Simulation summary

HSE06 predicts that β-molybdenum disilicide (+1.6% biaxial strain parallel to (10-10)) has a computed VBM–CBM gap of 0.57 eV.
MS1 gives N (nitrogen) (No. 20) (under 2 GPa) a computed VBM–CBM gap of 7.68 eV. Experimentally, N2 (Pa-3) has an optical gap of 8.5 eV (film, 6 K, VUV absorption).
LDA predicts that T′-lanthanum cuprate (No. 139) (shear strain of +1.2% between the [100] and [001] directions) has a computed VBM–CBM gap of 0.00 eV.
B1WC predicts that Cs2MnF5 (No. 123) (+1% biaxial strain parallel to (001)) (remark: not the ground state; doubtful) has a computed VBM–CBM gap of 2.59 eV.
mBEEF gives Ti2Ag3Al3 (No. 47) (at the lattice parameters of Ti2Zn3Al3) a computed VBM–CBM gap of 0.00 eV.
HSE06 gives Pb4Si7C (Pm) a computed VBM–CBM gap of 0.00 eV.
r2SCAN gives WCo4Ga3 (No. 123) a computed VBM–CBM gap of 0.00 eV.
GW (G0W0@HSE06) predicts that Ti3PtS8 (No. 166) has a computed VBM–CBM gap of 1.02 eV.
B3LYP gives YAuOS (No. 67) (+2% biaxial strain parallel to (001)) a computed VBM–CBM gap of 1.70 eV.
GW (G0W0@r²SCAN) gives alpha-selenium dioxide a computed VBM–CBM gap of 5.48 eV.
HSE06 gives ordered In0.75Ga0.25Te0.25S0.75 (No. 6) (-0.5% biaxial strain parallel to (001)) a computed VBM–CBM gap of 1.74 eV.
HSE03 predicts that CaLaMn4Ge4 (P4/mmm) has a computed VBM–CBM gap of 0.00 eV.